r2SCAN+rVV10 gives CsK₂Ag₃C₆ in No. 12 a calculated smallest direct gap of 2.893 eV.
r2SCAN+SOC gives Pd₅AuSn₃ in No. 193 a ΔEf of -0.44 eV per atom.
DFT-r2SCAN predicts that Hf₃Zr₂MnGaSb₂ in No. 38 (spins ferromagnetic) has a cell length a of 3.936 Å, a b-axis lattice constant of 13.17 Å, a cell parameter along the c axis of 7.414 Å, a calculated density of 9.384 g cm⁻³ and a ⟨dNN⟩ of 2.812 Å.
DFT-r2SCAN gives Cr₃Sn in No. 223 a compression modulus of 215 GPa.
PBEsol+D3(BJ) gives Cd₂GeSe₄ in No. 39 a calculated E_gap of 0.00 eV.
PET-OMat-S+D3(BJ) (machine-learned potential) gives Ti5Pt3Ni2Ge5 in C2 an average volume per atom of 16.3 Å^3/atom.
DFT-PBEsol gives BaSnCu₂P₂ in No. 164 a ΔEf of -0.40 eV per atom.
DFT-r2SCAN predicts that Hf₂AlN in No. 160 (on the lattice of Hf2InN) has a calculated E_gap of 0.00 eV.
Experiment gives unstrained V (Im-3m) a volume of 13.82 Å³/atom (diffraction). MEAM (force field) gives bcc V (+1% biaxial strain in the (111) plane) an average volume per atom of 14.0 Å^3/atom.
DFT-PBEsol gives PdAgGa₂ in No. 123 (on the lattice of PdCuGa2) a density of states within about 0.2 eV of the Fermi energy of 0.268 states/eV per atom and a ⟨vF⟩ of 9.382 10⁵ m/s.
DFT-PBEsol gives ScNi6Zn in P-6m2 a density of states within about 0.2 eV of the Fermi energy of 1.002 states/eV per atom, a degree of spin polarisation around EF of -50.42 % and a largest single-site spin moment (m_max) of 0.272 μB.
MACE-MPA-0 (machine-learned potential) gives VCo5Al2 in R-3m a G_Hill of 67.72 GPa, an isotropic Young's modulus in the Voigt–Reuss–Hill (VRH) scheme of 183.2 GPa, an elastic tensor component C11 of 339.0 GPa, an elastic tensor component C12 of 159.9 GPa, an elastic tensor component C13 of 123.1 GPa and an elastic tensor component C33 of 371.9 GPa.
DFT-PBEsol gives Au₂CdGeS₄ in No. 38 a calculated E_gap of 0.00 eV.
MACE-MPA-0+D3(BJ) (machine-learned potential) predicts that Bi₄P₂Se₃ in No. 164 has a min. optical phonon freq. at Γ (imag. as negative) of 24.34 cm^-1.
DFT-HSE06 predicts that VAu2 in Cmcm (+3.6% biaxial strain in the (010) plane, other dimensions held) has a density of states within about 0.4 eV of the Fermi energy of 0.358 states/eV per atom.
DFT-r2SCAN predicts that BaSrTi₂Sn₄O₁₂ in No. 107 (+1% biaxial strain in the (001) plane) has a calculated E_gap of 1.59 eV.
DFT-HSE06 predicts that InAl₅As₄P₂ in No. 156 (at 2 GPa) has a calculated E_gap of 2.27 eV.
PET-OMAD-S (machine-learned potential) predicts that BaIrRh₂In₄ in No. 166 has an average volume per atom of 22.0 Å^3/atom.
optPBE-vdW gives LaAgAuGa₂ in No. 129 a density of states within about 0.2 eV of the Fermi energy of 0.628 states/eV per atom.
DD-r2SCANH predicts that Cs₂RbAsF₆ in No. 225 has a calculated smallest direct gap of 8.095 eV.
DFT-r2SCAN gives Ti₄CN₃ in No. 65 (+1.6% uniaxial strain along [010]) a calculated E_gap of 0.00 eV.
DFT-PBEsol predicts that FeCoB₂ in No. 38 (+1% biaxial strain in the (100) plane) (remark: doubtful: a reported test of magnetic order or of stability may not show what is said of it) has a magnetic moment per atom of 0.20 μB/atom.
DFT (LDA) gives V7Mo2 in C2/m (at 6 GPa) a density of states within about 0.2 eV of the Fermi energy of 1.321 states/eV per atom.
MVS gives Ti₂Mo₈AlNi in No. 2 (at 9 GPa) a density of states within about 0.4 eV of the Fermi energy of 0.902 states/eV per atom.